Crystal & Space group & Case & Functional & Calculated bandgap [eV] & measured \\
\hline
Cu₄K₄SeS₃ & #44 & ε_biax = +1.2% in the (010) plane & hybrid DFT (HSE06) & 1.46 & - \\
Ga₄InPSb₄ & #82 & - & hybrid DFT (HSE06) & 0.86 & - \\
Ta₂PbO₆ & #123 & - & r2SCAN0 & 4.41 & - \\
2H-Ag & - & strained +2.25% in shear between [11-20] and [0001] & hybrid DFT (HSE06) & 0.00 & unstrained Ag (Fm-3m): band gap 0 eV (a metal, no gap) \\
Y2NiMg & P4/mmm & - & rMS-RPBEl & 0.00 & - \\
Sr₆As₃ICl₂ & #12 & - & DD-PBE0 & 2.49 & - \\
B1 MgTe & - & - & hybrid DFT (HSE06) & 1.04 & MgTe (phase not stated): band gap 3.6 eV \\
AlNi & #59 & - & DFT (PBEsol) & 0.00 & AlNi (CsCl structure, Pm-3m): band gap 0 eV (metallic, no gap) \\
Ag₄SrBa & #71 & - & hybrid DFT (HSE06) & 0.00 & - \\
CaRuNiGa2 & I-4m2 & - & DFT (PBEsol) & 0.00 & - \\
Hg5S4Se & Cm & - & WC & 0.00 & - \\
CaBa₃S₄ & #65 & - & DFT (r2SCAN) & 2.49 & - \\
ZrSn2S3Se3 & P3m1 & +0.75% uniaxial strain along [11-20] & DFT-LDA & 0.40 & - \\
IrTi₂ & #139 & - & DFT (PBEsol) & 0.00 & - \\
Al₂CuAsS₂ & #119 & - & hybrid DFT (HSE06) & 2.02 & - \\
Zn₂NbTi₃ & #123 & - & HSEsol & 0.00 & - \\
Ta₄Zr₃HfN₄ & #107 & - & hybrid DFT (HSE06) & 0.00 & - \\
NiPtTi₂Ge₂ & #160 & +2% strain applied along the [0001] axis & DFT (r2SCAN) & 0.81 & - \\
RbH₂I & #59 & constrained to the CsH₂I lattice & PBEsol+D3(BJ) & 4.21 & - \\
Al₃Cu & #11 & constrained to the AgAl₃ lattice & DFT (r2SCAN) & 0.00 & - \\
Y2CN2O2 & P-3m1 & +6.75% shear strain between [11-20] and [1-100] & hybrid DFT (HSE06) & 5.15 & - \\
SbAs₃S₂Se₄ & #8 & - & r2SCAN+rVV10+SOC & 0.74 & - \\
CuLaO & #129 & constrained to the LaAuO lattice & hybrid DFT (HSE06) & 0.00 & - \\
MgNb2O6 & P21/c & - & hybrid DFT (HSE06) & 4.49 & MgNb2O6 (Pbcn): optical gap 4.2 eV (single crystal, 15 K, optical absorption edge) \\